DFT results

rSCAN gives GaInBN₃ in Cmcm a calculated smallest direct gap of 1.020 eV.
PBEsol predicts that Ni₃Fe in R3̄m has a density of states within about 0.2 eV of the Fermi level of 1.213 states/eV per atom, a mean Fermi velocity of 2.683 10⁵ m/s, a spin polarisation near the Fermi level of -64.59 % and a largest spin moment on one atom of 2.370 μB. Measurements on Ni3Fe (Pm-3m) find an ordered moment of 2.97 μB (for Fe, neutron diffraction).